DFT results

Task: estimate the r2SCAN+rVV10 result for InYTe2 in #166.
Answer: volume 33.2 Å³ per atom

Q: What does r²SCAN give for PdGa2 in Fm-3m?
A: The volume is 17.3 Å³ per atom.

Q: What does r²SCAN give for Ruddlesden–Popper Ti2Sr3O7 in #139?
A: The volume is 12.9 Å³ per atom.
As measured, it has a volume of 12.92 Å³/atom (diffraction).

Q: What does r²SCAN give for ThYH4 in #123?
A: The volume is 12.7 Å³ per atom.

Task: estimate the r2SCAN+rVV10 result for BaGe2Te5 in I-42d.
Answer: volume 37.1 Å³ per atom

Q: What does r²SCAN give for V4CeO12 in #125?
A: The volume is 16.0 Å³ per atom.

Q: What does r2SCAN+rVV10 give for CdTe3 in Cc?
A: The volume is 32.3 Å³ per atom.

Q: What does r²SCAN give for NiSc5N4 in P63/mmc?
A: The volume is 12.5 Å³ per atom.

Q: What does r²SCAN give for InAuTi in #115?
A: The volume is 20.7 Å³ per atom.

Q: What does r2SCAN+rVV10 give for Ge4Te5 in #160 (no spin)?
A: The volume is 27.5 Å³ per atom.

Q: What does r²SCAN give for BeMg3Si2O8 in #146?
A: The volume is 11.3 Å³ per atom.

Task: estimate the r²SCAN result for V3B8 in #69.
Answer: volume 8.2 Å³ per atom

Q: What does r²SCAN give for W3C2 in #167?
A: The volume is 11.7 Å³ per atom.

Task: estimate the HSE result for SrGe2O5 in #55.
Answer: volume 11.6 Å³ per atom

Q: What does r²SCAN give for HfSiAs in P4/nmm?
A: The volume is 17.7 Å³ per atom.

Task: estimate the r2SCAN+U result for CsTaW6SbO24(NO2) in R3.
Answer: volume 15.3 Å³ per atom